First-principles data

DFT-PBE predicts that HoMnGe (space group Pnma) has a lattice parameter along the a axis of 7.001 angstrom, a b-axis lattice constant of 4.129 angstrom and a c of 7.920 angstrom. In the lab, HoMnGe (Pnma) shows a = 7.006, b = 4.091, c = 8.104 Å (diffraction, on the paper's own axes).
PBE+D3(BJ) predicts that InGa3Te2Se2 (space group P3m1) ((0001) biaxial strain, ε = -1%) has a lattice parameter along the a axis of 3.958 angstrom, a c of 16.49 angstrom, a ρ_calc of 5.472 g cm⁻³, an average nearest-neighbour interatomic distance of 2.573 angstrom, a smallest first-neighbour distance of gallium of 2.443 angstrom and a maximum distance from Ga to its first-shell neighbors of 2.649 angstrom.